Q: What does HSE06 hybrid DFT give for Sc_In^{0} in ScInN2 (space group C2/c) (32-atom host supercell)?
A: The calculated widest gap in the density of states around E_F is 2.643 eV and the calculated energy gap between occupied and unoccupied states is 2.643 eV.

Task: estimate the DFT (PBEsol) result for CsRbAuCl (space group R3m).
Answer: calculated widest gap in the density of states around E_F 2.785 eV and calculated energy gap between occupied and unoccupied states 2.785 eV

Q: What does DD-r²SCANH give for BaCuO6I (space group P312) (remark: doubtful)?
A: The calculated widest gap in the density of states around E_F is 3.080 eV.

Task: estimate the r²SCAN+SOC result for InGa3P3Sb (space group Pmm2).
Answer: calculated widest gap in the density of states around E_F 0.329 eV and calculated energy gap between occupied and unoccupied states 0.329 eV

Q: What does HSE06 hybrid DFT give for Ti_i^{0} in Hf2TiGeO8 (space group P2) (36-atom host supercell)?
A: The calculated widest gap in the density of states around E_F is 2.235 eV, the calculated energy gap between occupied and unoccupied states is 1.565 eV, the total spin magnetic moment of the cell is 2 μB and the maximum site-projected spin moment is 0.715 μB.

Q: What does RS-DDH give for a vanadium substitutional on Ta in trirutile-type NiTa2O6 (1/8 substitution)?
A: The calculated widest gap in the density of states around E_F is 3.021 eV, the calculated energy gap between occupied and unoccupied states is 3.021 eV, the total spin magnetic moment of the cell is 8 μB and the maximum site-projected spin moment is 1.729 μB.

Q: What does DD-r²SCANH give for Br_O (3-fold site) in HfNb3O6 (space group R-3) (1/24 substitution)?
A: The calculated widest gap in the density of states around E_F is 1.361 eV, the calculated energy gap between occupied and unoccupied states is 1.361 eV, the total spin magnetic moment of the cell is 1 μB and the maximum site-projected spin moment is 0.388 μB.

Task: estimate the HSE06 hybrid DFT result for a neutral S vacancy in Cs4SSe (space group R-3m) (24-atom cell).
Answer: calculated widest gap in the density of states around E_F 1.657 eV

Task: estimate the HISS result for La4Ti3O12 (space group R-3).
Answer: calculated widest gap in the density of states around E_F 5.420 eV and calculated energy gap between occupied and unoccupied states 5.420 eV
Experiment gives it a band gap of 3.9 eV (powder, diffuse reflectance).

Q: What does HISS give for Mo_Se^{0} (site 2 of 3) in WMoSSe3 (space group Pmm2) (48-atom host supercell) (remark: doubtful)?
A: The calculated widest gap in the density of states around E_F is 1.530 eV, the calculated energy gap between occupied and unoccupied states is 1.530 eV, the total spin magnetic moment of the cell is 2 μB and the maximum site-projected spin moment is 2.183 μB.

Task: estimate the r2SCAN meta-GGA result for V_Hf^{0} in HfGe3O8 (space group P2/m) (48-atom host supercell) (remark: doubtful: the moment doesn't fit the electron count, so bands are partly filled on this k-mesh).
Answer: calculated widest gap in the density of states around E_F 2.042 eV and calculated energy gap between occupied and unoccupied states 0.000 eV

Task: estimate the HISS result for Zn_Li in LiScTi2O6 (space group Pmc2_1) (1/4 substitution).
Answer: calculated widest gap in the density of states around E_F 4.320 eV, calculated energy gap between occupied and unoccupied states 0.647 eV, total spin magnetic moment of the cell 1 μB and maximum site-projected spin moment 0.355 μB

Q: What does HISS give for In3GaSe2S2 (space group Cm)?
A: The calculated widest gap in the density of states around E_F is 2.405 eV and the calculated energy gap between occupied and unoccupied states is 2.405 eV.

Task: estimate the HSE06 hybrid DFT result for a neutral Li interstitial in In3GaAl3P7 (space group Imm2) (28-atom cell).
Answer: calculated widest gap in the density of states around E_F 2.020 eV and calculated energy gap between occupied and unoccupied states 0.000 eV

Task: estimate the DFT-LDA result for Hg_Ga in LiGaI4 (space group I-4) (1/5 substitution).
Answer: calculated widest gap in the density of states around E_F 2.475 eV and calculated energy gap between occupied and unoccupied states 0.038 eV

Q: What does DD-RSH-CAM give for Cu_Cd in CdZnGeO4 (space group Cmcm) (1/4 substitution)?
A: The calculated widest gap in the density of states around E_F is 4.834 eV, the calculated energy gap between occupied and unoccupied states is 4.834 eV, the total spin magnetic moment of the cell is 1 μB and the maximum site-projected spin moment is 0.909 μB.